DFT results

MACE-MPA-0 (machine-learned potential) gives ZrWSi$_2$ (space group Pmc2$_1$) a bulk modulus of 155 GPa. DFT (PBEsol) gives RuMo (space group P-6m2) ((0001)-plane biaxial strain: -0.8%) a lattice strain perpendicular to the (0001) planes of 0.468 %. LAK gives AlSi$_2$TaO$_8$ (space group I-4m2) a calculated minimum direct band gap of 5.223 eV. DFT (LDA) gives AlP (space group Fm-3m) (in the AlAs lattice) (remark: without LO-TO splitting) a maximum zone-center phonon frequency (no LO-TO splitting) of 130 cm^-1. As measured, unstrained AlP (zincblende, F-43m) has a zone-centre TO phonon of 54.5 meV, or 440 cm⁻¹. rVV10 gives SbNiS$_3$ (space group C2/m) (at a pressure of 4.5 GPa) a lattice constant a of 6.646 angstrom, a lattice parameter b of 10.56 angstrom, a unit-cell edge length c of 5.913 angstrom, a D$_{calc}$ of 4.842 g/cm3, an avg. NN distance r$_{NN}$ of 2.360 angstrom and a shortest bond length from S to its first coordination sphere of 2.306 angstrom. DFT (PBEsol) predicts that NbP (space group P-6m2) (+0.75% biaxial strain in the (0001) plane) has a lattice constant a of 3.316 angstrom, a unit-cell edge length c of 3.302 angstrom, a D$_{calc}$ of 6.543 g/cm3, an avg. NN distance r$_{NN}$ of 2.528 angstrom, a shortest bond length from P to its first coordination sphere of 2.528 angstrom and a largest P–ligand distance in the first coordination shell of 2.528 angstrom. Measurements on unstrained NbP (α) find a density of 6.4 g/cm³ (X-ray). DFT (PBE) gives AlH$_3$ (space group R-3c) ((0001)-plane biaxial strain: -1.6%) a strain energy per atom of 0.689 meV atom⁻¹ and an average in-plane stress (tensile positive) of -0.860 GPa. GW (G₀W₀@PBE) gives Ga$_2$TeSe (space group P-6m2) (at a pressure of 3 GPa) (remark: doubtful: the step to a band edge, which was taken from another method's bands, may not hold here) a calculated minimum direct band gap of 0.835 eV. In experiments on GaTe0.5Se0.5 (alloy, monoclinic, C2/m), the band gap is 1.8 eV (nanostructure, photoluminescence). PET-OMat-S (machine-learned potential) gives V$_3$Zr$_2$Ba$_2$O$_{12}$ (space group R-3) a lowest optical-branch frequency at the BZ center (negative for an imaginary mode) of -233.4 cm^-1. DFT (PBEsol) predicts that ZnLiPS$_4$ (space group I-4) has an electron band mass of 1.29 mₑ. DFT (PBE) gives TaC (space group P3m1) a density of states within about 0.2 eV of the Fermi energy of 0.477 states/eV per atom. DFT (PBEsol) gives Co3PdMn3 (space group R3) a mean atomic volume of 10.8 Å^3/atom. rev-vdW-DF2 gives AlIn$_2$PAs$_2$ (space group Imm2) (shear strain of +4.5% between the [010] and [001] directions) (remark: doubtful: the gap is so narrow that the bands may be inverted) an electron band mass of 0.03 mₑ. DFT (PBEsol) predicts that anatase-type ZrO$_2$ ((110)-plane biaxial strain: -1%) (remark: doubtful) has a directionally averaged hole effective mass (harmonic mean) of 1.134 mₑ. DFT (PBEsol) predicts that Nb$_8$CN$_7$ (space group C2/m) (uniaxial strain ∥ [100]: -1%) has a mean atomic volume of 10.4 Å^3/atom. DFT (PBE) predicts that Ni$_4$YGeSi (space group Pnma) has a formation enthalpy of -0.55 eV atom⁻¹. DFT (PBEsol) predicts that cubic double perovskite MoFeSr$_2$O$_6$ (at a pressure of 4.5 GPa) has a net magnetic moment μ of 0.40 μB/atom. In the lab, MoFeSr2O6 (B-site ordered tetragonal double perovskite, I4/m) at ambient pressure shows a saturation moment per atom of 0.38 μB (ceramic, 5 K, SQUID magnetometry). DFT (PBEsol) gives GaInSb$_2$ (space group P3m1) (remark: without LO-TO splitting) a maximum zone-center phonon frequency (no LO-TO splitting) of 205 cm^-1. DFT (PBE) predicts that Hf$_3$SrBa$_2$O$_9$ (space group P4/mmm) has a formation enthalpy of -3.43 eV atom⁻¹. DFT (PBE) gives rock-salt SiC (space group Fm-3m) a D$_{calc}$ of 3.984 g/cm3, an avg. NN distance r$_{NN}$ of 2.029 angstrom, a lattice constant a of 4.059 angstrom and a d$_{min}$(Si–any atom) of 2.029 angstrom. Measurements on SiC (α (hexagonal), P63mc) find a density of 3.217 g/cm³. DFT (PBEsol) predicts that SnCdO$_3$ (space group R32) ((0001)-plane biaxial strain: +3%) has a lowest optical-branch frequency at the BZ center (negative for an imaginary mode) of 71.99 cm^-1. GW (G₀W₀@PBE) gives AlAs (space group P6$_3$mc) (in the AlP lattice) a calculated minimum direct band gap of 2.996 eV. When unstrained AlAs (zinc blende, F-43m) is measured, the smallest direct gap is 3.03 eV (300 K). hybrid DFT (HSE06) predicts that a two-dimensional structure of GaInSe$_2$ (biaxial in-plane strain ε = -1.5%) (remark: doubtful) has an electron affinity χ of 4.02 eV. PET-OMat-S (machine-learned potential) gives HfAl$_2$BaO$_6$ (space group R3) a Voigt–Reuss–Hill shear modulus of 84.22 GPa, an isotropic Young's modulus in the Voigt–Reuss–Hill (VRH) scheme of 210.7 GPa, an elastic modulus C$_{11}$ of 321.8 GPa, an elastic modulus C$_{12}$ of 101.7 GPa, an elastic modulus C$_{13}$ of 46.79 GPa and an elastic modulus C$_{33}$ of 255.3 GPa. rigid-ion Morse (force field) gives GeSiO$_4$ (space group C2) (uniaxial strain ∥ [001]: -1.5%) a mean atomic volume of 17.3 Å^3/atom. vdW-DF-cx predicts that TaSnPtS6 (space group P3m1) (at 1 GPa) has a calculated bandgap of 0.00 eV. PET-MAD-S 1.6+D3(BJ) (machine-learned potential) gives AlBNAs (space group P-6m2) a formation enthalpy of -0.35 eV atom⁻¹. GFN1-xTB (tight binding) predicts that AlGa$_5$As$_6$ (space group C222) has a Voigt–Reuss–Hill shear modulus of 27.55 GPa and an isotropic Young's modulus in the Voigt–Reuss–Hill (VRH) scheme of 70.17 GPa. DFT (PBE) predicts that Ti$_2$BaO$_5$ (space group C2/m) (+3% equibiaxial strain in (001), other strain components zero) has a calculated minimum direct band gap of 2.292 eV. MACE-MPA-0 (machine-learned potential) gives NaLiTi2O4 (space group C2/m) (-1% biaxial strain in the (001) plane) a mean atomic volume of 10.2 Å^3/atom. SevenNet-l3i5 (machine-learned potential) predicts that VWNb$_2$O$_8$ (space group Cmm2) has a bulk modulus of 176 GPa. rev-vdW-DF2 predicts that MoWNb$_2$Se$_8$ (space group Pmm2) (+1% equibiaxial strain in (010), other strain components zero) has a density of states within about 0.4 eV of the Fermi energy of 0.564 states/eV per atom, a strain energy per atom of 2.656 meV atom⁻¹ and an average in-plane stress (tensile positive) of 1.929 GPa.